{"compound": "AgCuNi4Sn2", "space_group": "#166", "system": "nickel-site cobalt (CoNi) (next to 1 Ag, 3 Cu, 6 Ni and 4 Sn), under +1.6% of biaxial strain in the (0001) plane ({111} on the underlying cubic axes), 25% Co", "method": "PW91", "average DOS within approximately ±0.4 eV of the Fermi level [states/eV per atom]": 0.734, "spin polarization ratio near the Fermi energy [%]": -25.62, "total magnetization of the cell [Bohr magnetons]": 1.213, "maximum local spin moment [Bohr magnetons]": 0.984}
{"compound": "CHf2Sn MAX phase", "system": "hafnium-site yttrium (YHf), 6.25% Y", "method": "GGA-PBE", "average DOS within approximately ±0.4 eV of the Fermi level [states/eV per atom]": 0.319}
{"compound": "GeSi4Sn3", "space_group": "#3", "system": "tin-site arsenic (AsSn) (next to 2 Si and 2 Sn), 1 in 12", "method": "LDA", "remark": "doubtful", "average DOS within approximately ±0.4 eV of the Fermi level [states/eV per atom]": 0.136}
{"compound": "CaSb2", "space_group": "#63", "system": "neutral oxygen interstitial (O_i), 30-atom cell", "method": "PBE+D3", "average DOS within approximately ±0.4 eV of the Fermi level [states/eV per atom]": 0.263}
{"compound": "CoIrSi4", "space_group": "#166", "method": "GGA-PBEsol", "average DOS within approximately ±0.4 eV of the Fermi level [states/eV per atom]": 0.339}
{"compound": "TaW2", "space_group": "#69", "system": "neutral hydrogen interstitial (H_i), 36-atom cell", "method": "GGA-PBE", "average DOS within approximately ±0.4 eV of the Fermi level [states/eV per atom]": 0.458}
{"compound": "CaCuP", "space_group": "#194", "system": "copper-site magnesium (MgCu), 1 in 8", "method": "GGA-PBEsol", "average DOS within approximately ±0.4 eV of the Fermi level [states/eV per atom]": 0.333}
{"compound": "HfMo2S5Se3W", "space_group": "#6", "method": "LDA", "average DOS within approximately ±0.4 eV of the Fermi level [states/eV per atom]": 0.279}
{"compound": "CoNiPt2", "space_group": "#65", "method": "GGA-PBEsol", "average DOS within approximately ±0.4 eV of the Fermi level [states/eV per atom]": 1.307, "spin polarization ratio near the Fermi energy [%]": -45.50, "maximum local spin moment [Bohr magnetons]": 1.870}
{"compound": "Mo3S6Se2Ta", "space_group": "#6", "system": "sulfur-site arsenic (AsS) (site 1 of 6), 16.7% As", "method": "rev-vdW-DF2", "average DOS within approximately ±0.4 eV of the Fermi level [states/eV per atom]": 0.368}
{"compound": "CoNi3Si8", "space_group": "C2/m", "system": "neutral Ni vacancy (site 1 of 2), 36-atom cell", "method": "LDA", "average DOS within approximately ±0.4 eV of the Fermi level [states/eV per atom]": 0.268}
{"compound": "HfSi4Ti", "space_group": "#11", "system": "neutral hafnium vacancy (VHf), 24-atom cell", "method": "vdW-DF-cx", "average DOS within approximately ±0.4 eV of the Fermi level [states/eV per atom]": 0.301}
{"compound": "AsGa2Sb", "space_group": "#156", "system": "neutral interstitial gallium (Ga_i), 36-atom cell", "method": "GGA-PBEsol", "average DOS within approximately ±0.4 eV of the Fermi level [states/eV per atom]": 0.189}
{"compound": "Li2Sn5", "space_group": "#127", "system": "tin-site bismuth (BiSn) (site 2 of 2), 10% Bi", "method": "r²SCAN", "remark": "doubtful", "average DOS within approximately ±0.4 eV of the Fermi level [states/eV per atom]": 0.294}
{"compound": "InMnO3", "space_group": "#194", "method": "vdW-DF", "remark": "not the ground state", "average DOS within approximately ±0.4 eV of the Fermi level [states/eV per atom]": 0.164, "spin polarization ratio near the Fermi energy [%]": 5.18, "maximum local spin moment [Bohr magnetons]": 3.451, "observed": "InMnO3 (P63cm): ordered moment = 3.25 μB (for Mn, at 1.5 K, by neutron diffraction, on a powder)"}
{"compound": "LaIrSi3", "space_group": "I4mm", "system": "neutral Si vacancy (4-fold site), 25-atom cell", "method": "r²SCAN", "average DOS within approximately ±0.4 eV of the Fermi level [states/eV per atom]": 0.334}
{"compound": "Ir3O8W", "space_group": "#71", "system": "iridium-site tantalum (TaIr) (site 1 of 2), 1 in 6", "method": "GGA-PBE", "average DOS within approximately ±0.4 eV of the Fermi level [states/eV per atom]": 0.380}
{"compound": "S2Te2TiW", "space_group": "#187", "system": "tellurium-site chlorine (ClTe), 25% Cl", "method": "RPBE", "average DOS within approximately ±0.4 eV of the Fermi level [states/eV per atom]": 0.443, "spin polarization ratio near the Fermi energy [%]": -9.63, "total magnetization of the cell [Bohr magnetons]": 1.011, "maximum local spin moment [Bohr magnetons]": 0.541}
{"compound": "Ti2NCl", "space_group": "P-6m2", "system": "C substituting for N, 1 in 9", "method": "LDA", "average DOS within approximately ±0.4 eV of the Fermi level [states/eV per atom]": 0.610}
{"compound": "pyrite-type PtSb2", "space_group": "Pa-3", "method": "LDA", "average DOS within approximately ±0.4 eV of the Fermi level [states/eV per atom]": 0.210}
{"compound": "NbTaTe8W2", "space_group": "#6", "method": "GGA-PBEsol", "average DOS within approximately ±0.4 eV of the Fermi level [states/eV per atom]": 0.373, "ΔE_mix vs. Pmn21 NbWTe4 and Pmn21 TaWTe4 [meV atom⁻¹]": 0.025}
{"compound": "Ge4Si3Sn", "space_group": "#156", "system": "silicon-site manganese (MnSi) (next to 3 Ge and 1 Si), 1 in 12", "method": "GGA-PBEsol", "average DOS within approximately ±0.4 eV of the Fermi level [states/eV per atom]": 0.153, "spin polarization ratio near the Fermi energy [%]": 22.98, "total magnetization of the cell [Bohr magnetons]": 3.487, "maximum local spin moment [Bohr magnetons]": 3.335}
{"compound": "CHf2N4Ti3", "space_group": "#160", "method": "GGA-PBE", "average DOS within approximately ±0.4 eV of the Fermi level [states/eV per atom]": 0.355}
{"compound": "NbSSe", "space_group": "#164", "method": "LDA", "remark": "doubtful", "average DOS within approximately ±0.4 eV of the Fermi level [states/eV per atom]": 0.713}